DFT results

- trigonal Hf2Sn2S5Se3 (P3m1): DD-RSH-CAM calculated maximum gap around the Fermi energy 1.514 eV, calculated HOMO-LUMO energy gap ΔEHL 1.514 eV
- orthorhombic NaHCN2 (Pbcm), point defect O_i^0, 40 atoms per supercell: SCAN+rVV10 calculated maximum gap around the Fermi energy 3.635 eV, calculated HOMO-LUMO energy gap ΔEHL 3.635 eV
- monoclinic InAl7P2As6 (Pm): DFT-PBEsol calculated maximum gap around the Fermi energy 1.298 eV, calculated HOMO-LUMO energy gap ΔEHL 1.298 eV
- trigonal Fr3TeSe (P3), point defect V_Fr^0 (site 2 of 2), 30 atoms per supercell: DD-r²SCANH calculated maximum gap around the Fermi energy 1.785 eV, highest spin magnetic moment among all atomic sites 0.224 Bohr magnetons
- monoclinic ordered GaSe0.75S0.25 (C2/m), point defect V_Se^0 (site 2 of 3), 32 atoms per supercell: MGGAC calculated maximum gap around the Fermi energy 0.943 eV, calculated HOMO-LUMO energy gap ΔEHL 0.943 eV
- cristobalite-type germania (P4_12_12), point defect Sn_Ge, on 1 of 8 sublattice sites: DFT-HSE06 calculated maximum gap around the Fermi energy 5.064 eV, calculated HOMO-LUMO energy gap ΔEHL 5.064 eV; vs measured: undoped GeO2 (amorphous): optical gap 5.63 eV
- Pb2SSe (Cmmm), Sn substituting for Pb (next to 2 S and 4 Se), 6.25% Sn: TM calculated maximum gap around the Fermi energy 0.246 eV, calculated HOMO-LUMO energy gap ΔEHL 0.246 eV; vs measured: undoped PbS0.5Se0.5 (alloy, Fm-3m): band gap 0.33 eV (300 K)
- Sn2Ge3S2Se3 (Cm), neutral S vacancy (5-fold site), 50-atom cell: DFT-HSE06 calculated maximum gap around the Fermi energy 0.232 eV, calculated HOMO-LUMO energy gap ΔEHL 0.232 eV
- gahnite (zinc aluminate), point defect Ni_Al, on 1 of 16 sublattice sites: DFT-HSE06 calculated maximum gap around the Fermi energy 2.442 eV, calculated HOMO-LUMO energy gap ΔEHL 1.214 eV, total spin magnetic moment of the cell 1 Bohr magnetons, highest spin magnetic moment among all atomic sites 0.980 Bohr magnetons
- cubic ordered Cd0.25Zn0.75O (P-43m), point defect F_O, on 1 of 16 sublattice sites: DFT-HSE06 calculated maximum gap around the Fermi energy 1.638 eV, calculated HOMO-LUMO energy gap ΔEHL 0.000 eV; vs measured: Cd0.25Zn0.75O (alloy, P63mc): band gap 2.46 eV (film, near-band-edge luminescence)
- Sb2AsS2 (C2/m), Rh substituting for Sb (3-fold site), 1 in 12: HSE06+D3(BJ) calculated maximum gap around the Fermi energy 0.845 eV, calculated HOMO-LUMO energy gap ΔEHL 0.845 eV
- rhombohedral tin disulfide (SnS2) (R-3m), point defect Mn_Sn (site 2 of 2), on 1 of 12 sublattice sites: DFT-HSE06 calculated maximum gap around the Fermi energy 1.339 eV, calculated HOMO-LUMO energy gap ΔEHL 1.339 eV, total spin magnetic moment of the cell 3 Bohr magnetons, highest spin magnetic moment among all atomic sites 3.571 Bohr magnetons; vs measured: SnS2 (P-3m1): band gap 2.1 eV (n-type)
- orthorhombic BaTa6O16 (Amm2): r²SCAN+D3(BJ) calculated maximum gap around the Fermi energy 2.772 eV, calculated HOMO-LUMO energy gap ΔEHL 2.772 eV
- Mg3Cd2Zn2O7 (Cm), Cu substituting for Mg (site 3 of 3), 1 in 9: HISS calculated maximum gap around the Fermi energy 3.164 eV, calculated HOMO-LUMO energy gap ΔEHL 3.164 eV, total spin magnetic moment of the cell 1 Bohr magnetons, highest spin magnetic moment among all atomic sites 0.809 Bohr magnetons
- triclinic ZnAl2Se3Te (P1), point defect Ag_Zn, on 1 of 5 sublattice sites: DFT-HSE06 calculated maximum gap around the Fermi energy 2.193 eV, calculated HOMO-LUMO energy gap ΔEHL 0.482 eV, total spin magnetic moment of the cell 1 Bohr magnetons, highest spin magnetic moment among all atomic sites 0.336 Bohr magnetons
- monoclinic Ti3Si5C8 (Pm), point defect V_Si^0 (site 5 of 5), 32 atoms per supercell: HISS (remark: doubtful: the cell, or its vacuum, may be too small for this result) calculated maximum gap around the Fermi energy 1.487 eV, calculated HOMO-LUMO energy gap ΔEHL 1.487 eV
- tetragonal Cs2Sr2AsSb (P4mm), point defect V_Cs^0 (14-fold site), 24 atoms per supercell: HISS (remark: doubtful: the k-mesh, or the interpolation on it, may be too coarse) calculated maximum gap around the Fermi energy 1.712 eV
- tetragonal silver cadmium iodide (Ag2CdI4) (I-42m): DFT-r2SCAN calculated maximum gap around the Fermi energy 2.277 eV, calculated HOMO-LUMO energy gap ΔEHL 2.277 eV
- trigonal Hg3Zn5S6Se2 (P3m1), point defect V_Hg^0 (site 1 of 3), 48 atoms per supercell: DFT-HSE06 (remark: doubtful: the moment doesn't fit the electron count, so bands are partly filled on this k-mesh) calculated maximum gap around the Fermi energy 0.643 eV, calculated HOMO-LUMO energy gap ΔEHL 0.000 eV, total spin magnetic moment of the cell 0.998 Bohr magnetons, highest spin magnetic moment among all atomic sites 0.129 Bohr magnetons
- chalcopyrite CdSnP2 (I-42d): HISS calculated maximum gap around the Fermi energy 1.595 eV, calculated HOMO-LUMO energy gap ΔEHL 1.595 eV; vs measured: band gap 1.14 eV
- rhombohedral Na2TiTeO6 (R-3): DD-RSH-CAM calculated maximum gap around the Fermi energy 4.865 eV, calculated HOMO-LUMO energy gap ΔEHL 4.865 eV
- monoclinic K2Cr3O10 (P2_1/c), point defect V_O^0 (site 9 of 10), 60 atoms per supercell: AM05+SOC calculated maximum gap around the Fermi energy 1.873 eV, calculated HOMO-LUMO energy gap ΔEHL 1.873 eV
- rhombohedral K2B2ZrO6 (R-3m): revPBE0 calculated maximum gap around the Fermi energy 6.135 eV, calculated HOMO-LUMO energy gap ΔEHL 6.135 eV
- orthorhombic ZnGa2SnN4 (Pmm2), point defect Pb_Sn, on 1 of 4 sublattice sites: DFT-HSE06 (remark: doubtful) calculated maximum gap around the Fermi energy 0.857 eV